DFT results

crystal, symmetry, case, functional, remark, static dielectric constant, experiment
tetragonal perovskite TiPbO3, -, -, DFT (PBEsol), doubtful, 77.7, "static permittivity 200 (ceramic, approximate)"
dolomite CaMgC2O6, R-3, "-3.6% biaxial strain in the (0001) plane, other dimensions held", DFT (PBEsol), -, 8.2, "unstrained CaMgC2O6 (dolomite, R-3): static permittivity 6.8"
ordered AlAs0.5P0.5, "P-4m2, no. 115", -1.5% uniaxial strain along [001], DFT-LDA, doubtful, 11.0, -
wurtzite GaN, -, -, DFT (PBE), -, 10.9, static permittivity 9 (wurtzite)
ordered MgS0.5Se0.5, "R3m, no. 160", -, DFT (PBEsol), -, 7.0, -
Mo3WS5Se3, "Pm, no. 6", "+3% uniaxial strain along [010], other dimensions held", PBE+D3(BJ), -, 13.3, -
HfCl4, "P2/c, no. 13", +1% uniaxial strain along [100], PBE+D3(BJ), -, 5.6, -
SnHf2GeO8, "P2/m, no. 10", -, DFT (PBEsol), -, 19.1, -
LuAlO3, P63/mmc, -, DFT (PBEsol), -, 15.6, "LuAlO3 (hexagonal): static permittivity 10 (film, accumulation capacitance)"
2H-SiC, "P6_3mc, no. 186", -, DFT (PBE), -, 10.6, "SiC (6H): static permittivity 10.2 (20 K, at 1-100 kHz)"
sulvanite-type NbCu3S4, -, on the lattice of Cu3VS4, DFT (PBE), -, 7.0, -
ilmenite-type SnZnO3, -, -, DFT (PBE), -, 15.9, -
Li2AgF3, P63/mcm, -, DFT (PBE), -, 15.5, -
HfZrO4, P-4m2, -, DFT (PBE), doubtful, 137.7, "Hf0.5Zr0.5O2 (ferroelectric orthorhombic, Pca21): static permittivity 40 (film, 10 nm, C-V measurement)"
rock-salt BaTe, "Fm-3m, no. 225", +2.4% uniaxial strain along [001], DFT (PBE), -, 14.0, -
LiBPbO4, "I-4, no. 82", on the lattice of LiBGeO4, DFT (r2SCAN), -, 11.0, -